Computed values

DFT (r2SCAN) run on KBO2 in R-3c, Ge substituting for B, 1 in 12 finished: total spin magnetic moment of the cell = 1 μ_B, largest local spin magnetic moment μ_spin = 0.183 μ_B
hybrid DFT (HSE06) run on CsH6KSi in F-43m, neutral K self-interstitial (K_i), periodic cell with 72 atoms (remark: doubtful) finished: total spin magnetic moment of the cell = 1 μ_B
r²SCAN+D4 run on Li2O4Rb2Th in C2/m, substitutional N impurity at the O site (N_O) (4-fold site), 1 out of 16 finished: total spin magnetic moment of the cell = 1 μ_B, largest local spin magnetic moment μ_spin = 0.687 μ_B
DFT (PBEsol) run on In6AlP6Sb in R3m, neutral In vacancy (site 3 of 6), 42-atom cell (remark: doubtful: it relaxed to a cell whose proportions differ from the given one's by over 8%) finished: total spin magnetic moment of the cell = 0.555 μ_B, largest local spin magnetic moment μ_spin = 0.049 μ_B
r²SCAN+rVV10 run on NbO4V in P2/c, substitutional F impurity at the O site (F_O) (next to 2 Nb and 1 V), 1 out of 16 finished: total spin magnetic moment of the cell = 9 μ_B, largest local spin magnetic moment μ_spin = 2.006 μ_B
BLYP run on O6V2W in P4_2/mnm finished: total spin magnetic moment of the cell = 7.937 μ_B, largest local spin magnetic moment μ_spin = 1.691 μ_B [experiment: ordered moment = 0.9 μB (for V, neutron powder diffraction)]
DFT (PBEsol) run on monoclinic double perovskite CaMoO6Sr2, substitutional K impurity at the Sr site (K_Sr), 1 out of 8 finished: total spin magnetic moment of the cell = 1 μ_B, largest local spin magnetic moment μ_spin = 0.121 μ_B
SCAN+rVV10 run on Al2InN4Sc in C2/m, substitutional Pb impurity at the Al site (Pb_Al), 1 out of 8 finished: total spin magnetic moment of the cell = 0.999 μ_B, largest local spin magnetic moment μ_spin = 0.258 μ_B
vdW-DF2 run on kesterite Cu2ZnGeS4 in I-4, Ni substituting for Ge, 1 in 5 finished: total spin magnetic moment of the cell = 1.998 μ_B, largest local spin magnetic moment μ_spin = 0.973 μ_B
DFT (PBEsol) run on K2N6NiO12Pb in Fm-3, neutral missing O atom (v_O), periodic cell with 44 atoms finished: total spin magnetic moment of the cell = 4 μ_B, largest local spin magnetic moment μ_spin = 1.353 μ_B
r²SCAN+rVV10 run on ordered Ga0.75Al0.25As in R3m, substitutional Pb impurity at the Al site (Pb_Al) (site 2 of 2), 1 out of 6 (remark: doubtful) finished: total spin magnetic moment of the cell = 0.339 μ_B, largest local spin magnetic moment μ_spin = 0.036 μ_B
DFT (PBEsol) run on Mo3Na2O16Te3 in C2, neutral missing O atom (v_O) (site 6 of 8), periodic cell with 24 atoms (remark: doubtful: the run may have ended in a false, metastable or unconverged electronic or spin state) finished: total spin magnetic moment of the cell = 2 μ_B
DFT (PBEsol) run on SrZn2F6 in P-31m, neutral Zn vacancy, 27-atom cell finished: total spin magnetic moment of the cell = 2 μ_B, largest local spin magnetic moment μ_spin = 0.171 μ_B
GAM run on CsAgPbF6 in P312, Ga substituting for Pb, 25% Ga finished: total spin magnetic moment of the cell = 0.992 μ_B, largest local spin magnetic moment μ_spin = 0.216 μ_B
EV93 run on c-boron monoarsenide, substitutional Co impurity at the B site (Co_B), 1 out of 27 finished: total spin magnetic moment of the cell = 1.998 μ_B, largest local spin magnetic moment μ_spin = 1.355 μ_B
PBEsol+U run on m-lanthanum orthovanadate, substitutional Ce impurity at the La site (Ce_La), 1 out of 4 finished: total spin magnetic moment of the cell = 1 μ_B, largest local spin magnetic moment μ_spin = 0.980 μ_B
DFT (r2SCAN) run on Sr8Bi4OF2 in I4/mmm, Sn substituting for Bi (14-fold site), 1 in 8 (remark: doubtful: the moment doesn't fit the electron count, so bands are partly filled on this k-mesh) finished: total spin magnetic moment of the cell = 0.546 μ_B, largest local spin magnetic moment μ_spin = 0.173 μ_B
DFT-LDA run on cubic perovskite caesium manganese chloride, neutral H at an interstitial site (H_i), periodic cell with 30 atoms finished: total spin magnetic moment of the cell = 1 μ_B, largest local spin magnetic moment μ_spin = 4.672 μ_B
r²SCAN+rVV10 run on HfSiO4 in I41/amd, Cu substituting for Hf, 1 in 8 finished: total spin magnetic moment of the cell = 3 μ_B, largest local spin magnetic moment μ_spin = 1.056 μ_B
MS1 run on In2Si2O7 in Fd-3m, Zn substituting for In, 1 in 8 finished: total spin magnetic moment of the cell = 0.999 μ_B, largest local spin magnetic moment μ_spin = 0.101 μ_B
DFT (r2SCAN) run on CdMgSe3Zn in Cm, substitutional Cu impurity at the Zn site (Cu_Zn), 1 out of 6 finished: total spin magnetic moment of the cell = 1 μ_B, largest local spin magnetic moment μ_spin = 0.391 μ_B
DFT (r2SCAN) run on CoK5O2Se in P4/mmm, neutral missing O atom (v_O), periodic cell with 36 atoms finished: total spin magnetic moment of the cell = 8 μ_B, largest local spin magnetic moment μ_spin = 1.838 μ_B
DFT (PBEsol) run on O7Si2TiY in C2, substitutional H impurity at the O site (H_O) (site 2 of 4), doped with 14.3% hydrogen finished: total spin magnetic moment of the cell = 2 μ_B, largest local spin magnetic moment μ_spin = 1.170 μ_B
r²SCAN+rVV10 run on CuSiO3 in Pmma, Al substituting for Si, 12.5% Al (remark: not the ground state) finished: total spin magnetic moment of the cell = 7 μ_B, largest local spin magnetic moment μ_spin = 0.693 μ_B